Calculated properties

palladium diselenide (001) surface (No. 205), 9.3 Å slab / LDA / electron work function: 5.20 eV; vs measured: PdSe2 (puckered pentagonal layered, Pbca): work function = 4.88 eV (film, 20 layers, Kelvin probe force microscopy)
bcc indium metal (111) surface, 8.8 Å slab / GGA-PBEsol / electron work function: 3.93 eV; vs measured: In (phase not stated): work function = 4.12 eV (polycrystal or average over low-index faces)
CrCo (P4/mmm), (110) surface, 8.6 Å film / GGA-PBE (remark: doubtful) / electron work function: 4.63 eV
Ni2GeSi (001) surface (No. 11), 5.7 Å slab / GGA-PBEsol / electron work function: 4.40 eV
B2 HfRu (110) surface, 9.1 Å slab / vdW-DF-cx / electron work function: 4.13 eV
W2MoSi6, (001) film, film thickness ca. 10 Å, Miller indices {100} referred to the underlying tetragonal lattice / GGA-PBE / electron work function: 4.90 eV
Rh2Cu3Al5 (010) surface (No. 8), 6.1 Å slab / GGA-PBE / electron work function: 4.54 eV
YCI (No. 12), sheet, 2L / LDA / electron work function: 4.66 eV
MoNi (101) surface (No. 123), 10.7 Å slab / GGA-PBEsol / electron work function: 4.98 eV
RuCo (11-20) surface (No. 166), 5.2 Å slab / GGA-PBEsol (remark: not the ground state) / electron work function: 4.57 eV
LaCoSi, (100) film, slab thickness of about 8 Å, surface indexed in the ordered cell / GGA-PBE / electron work function: 3.00 eV
gamma′-TaCo3 (111) surface, 6.2 Å slab / GGA-PBE / electron work function: 4.93 eV